Simulation summary

compound & symmetry & system & lab value & theory & volume per atom [Å³/atom] \\
\hline
stannite-type Cu$_2$ZnGeSe$_4$ & - & pressurized to 1 GPa & Cu2ZnGeSe4 (I-42m) at ambient pressure: volume = 21.73 Å³/atom (diffraction) & LDA & 21 \\
C8H12N4 & P-1 & at 0.5 GPa & C8H12N4 (P-1) at ambient pressure: volume = 9.86 Å³/atom (183 K, diffraction) & r²SCAN+D3(BJ) & 9 \\